NbTiS<sub>6</sub> (space group No. 6) by hybrid DFT (HSE06) -> theoretical band gap 0.67 eV
IrMgH<sub>4</sub> (space group No. 123) by DFT (r2SCAN) -> density 6.84 g/cm³, cohesive energy 2.96 eV/atom, states at Fermi level 0.192 per eV per atom
PtTa (space group No. 123) by phonons alone in PBEsol, at 300 K -> mean free path of electrons at 300 K 9.4 nm
Bi<sub>2</sub>YO<sub>4</sub>I (space group No. 123) by hybrid DFT (HSE06) -> theoretical band gap 2.29 eV
YLaO<sub>2</sub>I<sub>2</sub> (space group No. 99) by r²SCAN+rVV10 -> volume 25.0 Å³ per atom
Pt<sub>4</sub>Se<sub>3</sub>Br<sub>2</sub> (space group No. 119) by DFT (r2SCAN) -> magnetic moment 0.00 μB per atom
Sr4SiAs4 (space group I-42m) by r²SCAN+rVV10 -> density 4.39 g/cm³, energy above competing phases 50 meV/atom, cohesive energy 3.95 eV/atom
Ti<sub>2</sub>O<sub>3</sub>S (space group No. 5), start: r²SCAN by GW (G0W0@r²SCAN) -> theoretical band gap 1.56 eV
Pd<sub>2</sub>YCa (space group No. 225) by DFT (r2SCAN) -> density 6.67 g/cm³, energy above competing phases 24 meV/atom, cohesive energy 4.38 eV/atom, states at Fermi level 0.49 per eV per atom
NaI (sodium iodide) (space group No. 194), temperature: 300 by Boltzmann equation in r²SCAN+rVV10 -> mean lattice thermal conductivity in r2SCAN with dispersion forces at 300 K 1.26 W/(m K); vs lab value: NaI (NaCl structure, Fm-3m): thermal conductivity = 1.33 W/(m K) (298 K)
SnZnBaS<sub>4</sub> (space group No. 82) by vdW-DF-cx -> magnetic moment 0.00 μB per atom
BiSnCs<sub>2</sub>As (space group No. 46) by DFT (r2SCAN) -> magnetic moment 0.00 μB per atom
CdSrK<sub>2</sub>Sb<sub>2</sub> (space group No. 26) by r²SCAN+rVV10 -> density-of-states mass of the electrons 0.15 mₑ, electron mass in the lightest direction 0.11 mₑ, electron mass in the heaviest direction 0.23 mₑ, electrons' distance to the next band at their edge 0.96 eV, density-of-states mass of the holes 1.05 mₑ, hole mass in the lightest direction 0.40 mₑ
Cs<sub>3</sub>KTe<sub>2</sub>O<sub>6</sub> (space group No. 164) by r²SCAN+rVV10 -> magnetic moment 0.00 μB per atom
Zr(SeO<sub>3</sub>)<sub>2</sub> (zirconium selenite) (space group No. 147) by DFT (r2SCAN) -> formation energy -1.76 eV per atom; vs lab value: Zr(SeO3)2 (phase not stated): formation enthalpy = -1609.5 kJ/mol (298.15 K, HF solution calorimetry)
Sc<sub>2</sub>AlO<sub>6</sub>B (space group No. 11) by DFT (r2SCAN) -> magnetic moment 0.00 μB per atom
ThNF (space group P4/nmm) by hybrid DFT (HSE06) -> electronic permittivity 4.58, lowest optical vibration at Γ 117 cm⁻¹, highest vibration at Γ, with the longitudinal shift 659 cm⁻¹
MoB (molybdenum monoboride) (space group No. 62) by DFT (r2SCAN) -> magnetic moment 0.00 μB per atom
RbCs<sub>2</sub>SbO<sub>3</sub> (space group No. 198), temperature: 300 by Boltzmann equation in r²SCAN -> mean lattice thermal conductivity in r2SCAN at 300 K 0.53 W/(m K), lattice thermal conductivity in its worst direction at 300 K by the Boltzmann equation in r2SCAN 0.53 W/(m K), ratio of the best direction's lattice thermal conductivity to the worst's at 300 K by the Boltzmann equation in r2SCAN 1.00, mean width of the phonons, as a share of their frequency, at 300 K by the Boltzmann equation in r2SCAN 6.8 %, share of the lattice thermal conductivity that is tunnelling between modes at 300 K by the Boltzmann equation in r2SCAN 35 %
MgPbK<sub>2</sub>I<sub>6</sub> (space group No. 149) by r²SCAN+rVV10 -> change of the mean refractive index with pressure 78.26 10⁻³ per GPa, largest stress-optic coefficient 40.73 per TPa, largest acousto-optic figure of merit for longitudinal sound 292.5 10⁻¹⁵ s³/kg, largest Brillouin figure n⁷p²/ρv 668.6 10⁻⁹ m² s/kg
SnIrRh<sub>2</sub> (space group No. 139) by DFT (r2SCAN) -> volume 15.2 Å³ per atom
Rh<sub>4</sub>Ge<sub>3</sub>Te<sub>5</sub> (space group No. 146) by DFT (r2SCAN) -> spin polarisation of the current, negative for the minority spin 0.0 %, lowest plasma frequency of any direction 0.96 eV, highest plasma frequency of any direction 0.99 eV, resistivity times mean free path 131.3 10⁻¹⁶ Ω m², resistivity times mean free path, along the best axis 130.0 10⁻¹⁶ Ω m², resistivity times mean free path, along the worst axis 131.9 10⁻¹⁶ Ω m²
BiOF (bismuth oxide fluoride) (space group No. 57) by r²SCAN+D4 -> formation energy -1.99 eV per atom
Rb<sub>2</sub>NO<sub>2</sub>I (space group No. 8) by r²SCAN+rVV10 -> formation energy -1.24 eV per atom
NaPd3Si2 (space group Imma) by DFT (PBEsol) -> bulk modulus 123 GPa
cubic caesium silver antimony bromide by DD-r²SCANH with spin-orbit coupling -> theoretical band gap 2.00 eV; vs lab value: band gap = 1.64 eV (double perovskite, indirect)
ZnIn<sub>2</sub>Se<sub>4</sub> (zinc indium selenide) (space group No. 82) by DFT (r2SCAN) -> volume 27.5 Å³ per atom; vs lab value: volume = 26.60 Å³/atom (diffraction)
CsSnH3 (space group Cm) by r²SCAN+rVV10 -> magnetic moment 0.00 μB per atom
YNi<sub>2</sub>B<sub>2</sub>C (yttrium nickel borocarbide) (space group No. 139) by DFT (r2SCAN) -> share of sunlight that a flat surface absorbs 45 %, plasmonic quality −ε1/ε2 at 633 nm 0.00, reflectance at 633 nm 52 %, transmittance of daylight through a film 10 nm thick 25 %, contrast of the reflectance between polarisations at 633 nm 4 points
ScOCl (scandium oxide chloride) (space group No. 166) by rev-vdW-DF2 -> volume 16.3 Å³ per atom
PbSrCl<sub>4</sub> (space group No. 31) by r²SCAN, of the electrons alone -> birefringence 0.026, refractive index 1.964
TaHfC<sub>2</sub> (space group No. 166) by anisotropic Eliashberg theory in r²SCAN -> superconducting temperature by anisotropic Eliashberg theory in r2SCAN 3.8 K